Q: What does DFT-LDA give for Hf₃Si₃N₈ in No. 44 (at 4 GPa)?
A: The average volume per atom is 10.7 Å^3/atom.

Q: What does HSE06+D3(BJ) give for rutile germania?
A: The calculated lowest direct bandgap is 3.063 eV.
In the lab, it shows a band gap of 4.6 eV (rutile, single crystal, spectroscopic ellipsometry).